Computed values

Formula & Space group & Case & Method & Remark & Result & measured \\
\hline
β-vanadium(V) oxide & - & +2.4% uniaxial strain along [100], other dimensions held & HSEsol & - & computed bandgap energy 2.85 eV & unstrained V2O5 (Pmmn): band gap 2.1 eV \\
rhombohedral vanadium diboride (VB₂) & R3̄m, No. 166 & - & HSE & without LO-TO splitting & highest Γ-point phonon frequency 1000 cm⁻¹ & - \\
tetragonal Rb₂Li₂SeTe & P4mm, No. 99 & - & MS-PBEl & doubtful & orientationally averaged effective hole mass (harmonic average) 0.958 mₑ & - \\
rhombohedral Ta₄W & R3̄m, No. 166 & - & r²SCAN+SOC & - & average DOS within approximately ±0.2 eV of the Fermi level 1.018 states/eV per atom & - \\
tetragonal AgMn₂InTe₄ & I4̄2m, No. 121 & -1.5% biaxial strain in the (001) plane & DD-RSH-CAM & - & computed bandgap energy 2.12 eV & - \\
orthorhombic Cs₂Na₂PoTe & Imma, No. 74 & - & PET-MAD-S 1.6 (machine-learned potential) & - & polycrystalline shear wave velocity 1.304 km s⁻¹; ΘD (elastic) 125.2 K & - \\
SiI4 & I-42m & - & rVV10 & - & volume 41.6 Å³ per atom & SiI4 (Pa-3): volume 42.98 Å³/atom (diffraction) \\
rhombohedral HfTiNS & R3m, No. 160 & - & r²SCAN+rVV10 & - & product of resistivity and electron mean free path in the ab plane 9.894 10⁻¹⁶ Ω m²; ρλ along the c-axis 8.276 10⁻¹⁶ Ω m² & - \\
tetragonal AlGaSe₅ & I4̄, No. 82 & - & GGA-PBEsol & - & computed bandgap energy 1.61 eV & - \\
monoclinic Ca₂Os₂Si₂C & C2/m, No. 12 & - & LDA & - & average DOS within approximately ±0.4 eV of the Fermi level 0.367 states/eV per atom & - \\
cubic perovskite BaCrO₃ & Pm3̄m, No. 221 & - & SCAN & not the ground state & volume 12.0 Å³ per atom & - \\
tetragonal ZrRhAl₅ & P4/mmm, No. 123 & - & PET-OMAD-S (machine-learned potential) & - & elastic modulus C44 68.58 GPa; Poisson's ratio (Voigt–Reuss–Hill average) 0.247; longitudinal sound velocity vl (polycrystalline) 6.504 km s⁻¹; polycrystalline shear wave velocity 3.768 km s⁻¹; ΘD (elastic) 487.7 K & - \\